Within LDA, rhombohedral ordered CdSe0.5Te0.5 [R-3m] is found to have a DOS near EF (about ±0.2 eV) of 0.368 states/eV per atom. trigonal Ba2H2O2ClBr [P3m1] (on the lattice of Sr2H2O2ClBr) was studied in OFR2, where its calculated electronic band gap equals 4.88 eV. Within r2SCAN+D3(BJ)-ATM, monoclinic LiVSe3 [Cm] is found to have a lowest optical-branch frequency at the BZ center (negative for an imaginary mode) of 66.59 cm-1. Within HSE06, tetragonal Sn3CGe2 [I-4m2] is found to have an elastic tensor component C33 of 115.9 GPa, an elastic tensor component C44 of 52.72 GPa, a Poisson's ratio (Hill) of 0.251, an empirical-model Hv of 6.498 GPa, an aggregate compressional wave velocity VP of 4.665 km s⁻¹ and a speed of sound (shear waves, polycrystal) of 2.690 km s⁻¹. RbNaZn2P2 [P-3m1] was studied in PBEsol, where its V/N equals 22.4 Å3/atom. Within r2SCAN, Mg5TiAl2 [C222] is found to have a magnetic moment of 0.25 μB per atom. tetragonal Pt4GaSn [P4/mmm] was studied in MACE-MPA-0 (machine-learned potential), where its lowest optical-branch frequency at the BZ center (negative for an imaginary mode) equals 67.56 cm-1. Within r2SCAN, orthorhombic Cd3Pd3Zn2 [Immm] is found to have an enthalpy of formation of -0.38 eV/atom. Within PET-OMat-S (machine-learned potential), rhombohedral AlB4Sb5 [R3m] is found to have a compression modulus of 80 GPa. hexagonal potassium metagallate [P6_3/mmc] was studied in LDA, where its V/N equals 11.5 Å3/atom. As measured, KGaO2 (Pbca) has a volume of 15.07 Å³/atom (diffraction). Within LDA, tetragonal Ca2Li2SeTeF2 [P4mm] (remark: doubtful) is found to have a hole effective mass mh* harmonically averaged over directions of 0.595 m_0. Within PET-MAD-S 1.6+D3(BJ) (machine-learned potential), tetragonal Cd2PAt [I-42d] is found to have a V/N of 32.6 Å3/atom.